MACE-MPA-0 (machine-learned potential) run on AuZn₅ (space group P6̄2m), -1% biaxial strain in the (0001) plane (remark: without LO-TO splitting) finished: maximum zone-center phonon frequency (no LO-TO splitting) = 156 cm^-1
HISS run on CdZn₂Se₃ (space group P3m1), at 4.5 GPa (remark: without LO-TO splitting) finished: maximum zone-center phonon frequency (no LO-TO splitting) = 255 cm^-1
r²SCAN run on NaRb2TlF6 (space group R-3), -0.75% biaxial strain in the (0001) plane (remark: without LO-TO splitting) finished: maximum zone-center phonon frequency (no LO-TO splitting) = 492 cm^-1
MACE-MPA-0 (machine-learned potential) run on MgRh₅ (space group P6̄2m), +1% biaxial strain in the (0001) plane (remark: without LO-TO splitting) finished: maximum zone-center phonon frequency (no LO-TO splitting) = 275 cm^-1
HISS run on YTiPdCu (space group F-43m) (remark: without LO-TO splitting) finished: maximum zone-center phonon frequency (no LO-TO splitting) = 200 cm^-1
HSE run on WAl (space group Cmcm) (remark: without LO-TO splitting) finished: maximum zone-center phonon frequency (no LO-TO splitting) = 420 cm^-1
PET-OMat-S (machine-learned potential) run on Cu3Sn4 (space group C2/m), +1.12% shear strain between [100] and [010] (remark: without LO-TO splitting) finished: maximum zone-center phonon frequency (no LO-TO splitting) = 170 cm^-1
HSE run on Hf3Ti2In (space group Cmmm) (remark: without LO-TO splitting) finished: maximum zone-center phonon frequency (no LO-TO splitting) = 255 cm^-1
r²SCAN run on Ag₂ZnPbSe₄ (space group I4̄2m), at 3 GPa (remark: without LO-TO splitting) finished: maximum zone-center phonon frequency (no LO-TO splitting) = 230 cm^-1
GGA-PBEsol run on BaSr2Pb3S6 (space group C2/m) (remark: without LO-TO splitting) finished: maximum zone-center phonon frequency (no LO-TO splitting) = 240 cm^-1
r²SCAN+D3(BJ) run on La2Hf2O5Se2 (space group I4/mmm) (remark: without LO-TO splitting) finished: maximum zone-center phonon frequency (no LO-TO splitting) = 870 cm^-1
r²SCAN run on HgZn₇S₆Te₂ (space group P3m1), +1% biaxial strain in the (0001) plane (remark: without LO-TO splitting) finished: maximum zone-center phonon frequency (no LO-TO splitting) = 334 cm^-1
HSE run on SrSF (space group C2/m) (remark: without LO-TO splitting) finished: maximum zone-center phonon frequency (no LO-TO splitting) = 524 cm^-1
HSE run on MoCo₃Si₄ (space group R3) (remark: without LO-TO splitting) finished: maximum zone-center phonon frequency (no LO-TO splitting) = 480 cm^-1
PET-OMat-S (machine-learned potential) run on Cd₂Zn₃Se₃Te₂ (space group R3m), +1% biaxial strain in the (11-20) plane (remark: without LO-TO splitting) finished: maximum zone-center phonon frequency (no LO-TO splitting) = 213 cm^-1
MACE-MPA-0 (machine-learned potential) run on MgZnCdSe₃ (space group P1) (remark: without LO-TO splitting) finished: maximum zone-center phonon frequency (no LO-TO splitting) = 265 cm^-1
r²SCAN run on strontium silicofluoride (space group R3̄), on the lattice of CaSiF6 (remark: without LO-TO splitting) finished: maximum zone-center phonon frequency (no LO-TO splitting) = 718 cm^-1
DFT-LDA run on RhIn₂ (space group Fm3̄m), on the lattice of AuIn2 (remark: without LO-TO splitting) finished: maximum zone-center phonon frequency (no LO-TO splitting) = 125 cm^-1
PET-OMat-S (machine-learned potential) run on MgHg₃SeTe₃ (space group R3m) (remark: without LO-TO splitting) finished: maximum zone-center phonon frequency (no LO-TO splitting) = 248 cm^-1
r²SCAN+D3(BJ) run on HfSnPtSe₆ (space group R3), -2.4% biaxial strain in the (0001) plane (remark: without LO-TO splitting) finished: maximum zone-center phonon frequency (no LO-TO splitting) = 240 cm^-1
r²SCAN run on dimagnesium titanate (space group P3̄m1) (remark: without LO-TO splitting) finished: maximum zone-center phonon frequency (no LO-TO splitting) = 772 cm^-1 [measured: Mg2TiO4 (alloy, Fd-3m): highest zone-centre phonon 728 cm⁻¹ (Raman spectroscopy)]
r²SCAN run on W₂IrRu (space group I4/mmm) (remark: without LO-TO splitting) finished: maximum zone-center phonon frequency (no LO-TO splitting) = 210 cm^-1
r²SCAN run on MgAg2TiS4 (space group I-42m) (remark: without LO-TO splitting) finished: maximum zone-center phonon frequency (no LO-TO splitting) = 409 cm^-1
MACE-MPA-0 (machine-learned potential) run on PdNiF₆ (space group R3̄), +2.25% shear strain between [0001] and [11-20] (remark: without LO-TO splitting) finished: maximum zone-center phonon frequency (no LO-TO splitting) = 543 cm^-1
MACE-MPA-0 (machine-learned potential) run on Ag2O3 (space group Fdd2), -1% biaxial strain in the (100) plane (remark: without LO-TO splitting) finished: maximum zone-center phonon frequency (no LO-TO splitting) = 486 cm^-1
HSE run on KCd2InSe4 (space group I-42m), +1% biaxial strain in the (001) plane (remark: doubtful: it relaxed to a cell whose proportions differ from the given one's by over 8%; without LO-TO splitting) finished: maximum zone-center phonon frequency (no LO-TO splitting) = 213 cm^-1
HSE run on magnesium silicon diphosphide (space group Pna2₁) (remark: without LO-TO splitting) finished: maximum zone-center phonon frequency (no LO-TO splitting) = 508 cm^-1
GGA-PBEsol run on Zr₂Co₂Ag (space group Immm), +0.75% biaxial strain in the (001) plane (remark: without LO-TO splitting) finished: maximum zone-center phonon frequency (no LO-TO splitting) = 278 cm^-1
GGA-PBEsol run on Ti6HfNb2In3 (space group Cmmm), +2.4% biaxial strain in the (001) plane, other dimensions held (remark: without LO-TO splitting) finished: maximum zone-center phonon frequency (no LO-TO splitting) = 231 cm^-1
MACE-MPA-0 (machine-learned potential) run on MgZn₄S₄Te (space group R3m) (remark: without LO-TO splitting) finished: maximum zone-center phonon frequency (no LO-TO splitting) = 341 cm^-1
MACE-MPA-0+D3(BJ) (machine-learned potential) run on LiGaSTe (space group Cc) (remark: without LO-TO splitting) finished: maximum zone-center phonon frequency (no LO-TO splitting) = 405 cm^-1
rVV10 run on VWSe2Te2 (space group P-6m2) (remark: without LO-TO splitting) finished: maximum zone-center phonon frequency (no LO-TO splitting) = 295 cm^-1